Calculated properties

| Crystal | Space group | Case | Method | Remark | Result | experiment |
|---|---|---|---|---|---|---|
| Be₂HgTe₃ | Pmn2₁ | interstitial hydrogen (Hᵢ) | r2SCAN+rVV10, against HSE06's band edges | - | donor ionization energy 1.33 eV; EA − EV 0.27 eV; ionisation energy of the defect's deepest level with respect to the closer band edge 0.27 eV; ΔE_form(H_i, q = +1) at the VBM 1.46 eV | - |
| Ru₃Zr₂Ba | P4/mmm | - | DFT-PBEsol | - | net spin moment 0.0 Bohr magnetons per atom | - |
| SnGe₂Si₂ | C2 | - | r2SCAN+rVV10 | - | rigidity modulus 52 GPa; Young's modulus of elasticity 127 GPa | - |
| Cu₆NiCo₈ | P3̄m1 | - | DFT (r2SCAN) | - | E_form 0.0 eV/atom | - |
| In₂AsSe | P3̄m1 | - | r2SCAN+rVV10 | - | B0 37 GPa | - |
| AgWO4 | P-1 | - | r2SCAN+U | - | B0 98 GPa | - |
| Co₅FeZr₂B₂ | P4/mbm | - | DFT (r2SCAN) | - | max. atomic moment 3.14 μB; magnetic polarization J 0.72 T; magnitude of the spin polarization at the Fermi level 71 %; energy of the lowest non-ferromagnetic order relative to the ferromagnetic state 27 meV per magnetic atom | - |
| Bi₅ZnTi₂Cs | Cmmm | - | r2SCAN+rVV10 | - | B0 28 GPa | - |
| W₂HfMg₃Li₂O₁₂ | R3 | - | r2SCAN+U | - | B0 139 GPa | - |
| Al₂InP₃ | Cmc2₁ | - | hybrid DFT (HSE06) | - | calculated band gap 2.5 eV | - |
| Ta₂Te₂O₁₁ | P2₁/c | - | DFT (r2SCAN) | - | B0 122 GPa | - |
| 2H-barium manganese trioxide | P6₃/mmc | - | hybrid DFT (HSE06) | - | calculated minimum direct energy gap 3.94 eV | - |
| trihafnium tetranitride | Pnma | - | DFT-PBEsol | - | density ρ 12.03 g/cc; energy above the convex hull of competing phases 14 meV/atom | Hf3N4 (cubic (c-Hf3N4), I-43d): density 13.06 g/cm³ |
| fcc La | Fm-3m | no spin | DFT (r2SCAN) | - | volume 37 Å3/atom | La (Fm-3m): volume 37.30 Å³/atom (diffraction) |
| Ga16RhSn6SbO40 | P1 | - | r2SCANh | - | E_form -1.9 eV/atom | - |
| Sr₇NaO₇F | P2₁3 | - | DFT-PBEsol | - | density ρ 4.78 g/cc | - |
| LiTlBa₂Mg₄W₂O₂₄P₄ | C2 | - | DFT (r2SCAN) | - | volume 13 Å3/atom | - |
| NbCrC | P4/nmm | - | DFT (r2SCAN) | - | B0 177 GPa | - |
| Ti2BC | Pmma | - | DFT (r2SCAN) | - | net spin moment 0.0 Bohr magnetons per atom | - |
| CaY2Th2Se8 | R-3m | - | r2SCAN+rVV10 | - | rigidity modulus 15 GPa; Young's modulus of elasticity 39 GPa | - |
| CoTe₃ | P2₁/c | - | r2SCAN+rVV10 | - | E_form -0.1 eV/atom | - |
| Be₅Pd₂Rh₄(001) | I4mm | - | RPBE | - | DFT-RPBE adsorption energy E_ads of N -0.63 eV; DFT-RPBE adsorption energy E_ads of O 0.48 eV; RPBE adsorption energy difference E_ads(N) − E_ads(O) -1.11 eV | - |
| Pd₇ZnBrF₁₅ | P1 | - | r2SCAN0 | the magnetic order is undecided | net spin moment 0.1 Bohr magnetons per atom | - |
| La₂BaO₄ | P6₃mc | - | r2SCAN+rVV10 | - | density ρ 6.46 g/cc; energy above the convex hull of competing phases 108 meV/atom; crystal binding energy relative to isolated atoms 6.54 eV/atom | - |
| AgGe₂₃O₄₇ | Pm | - | DFT (r2SCAN) | - | E_form -1.7 eV/atom | - |
| Ti2ZnBi | I4/mmm | (001) surface, slab: large | DFT (r2SCAN) | - | hydrogen adsorption energy calculated with the r²SCAN functional -0.75 eV | - |
| ThFe3Hg2 | P6/mmm | - | DFT (r2SCAN) | - | volume 19 Å3/atom | - |
| DyNaO₂ | I4₁/amd | - | r2SCANh | 4f levels left out | calculated band gap 5.7 eV | - |
| CuZrSi | Pnma | - | DFT (r2SCAN) | - | volume 15 Å3/atom | - |
| calcium carbodiimide | R3̄m | - | hybrid DFT (HSE06) | - | E_form -0.9 eV/atom | formation enthalpy -0.911 eV/atom (298 K) |
| barium pyroarsenate | C2/c | carriers: electrons | hybrid DFT (HSE06) | - | minimum vertical separation between the two lowest conduction bands near the CBM (HSE06, up to 5 eV) 1.15 eV | - |
| Zr₅U₄C₉ | C2/m | - | DFT (r2SCAN) | - | E_form -0.7 eV/atom | - |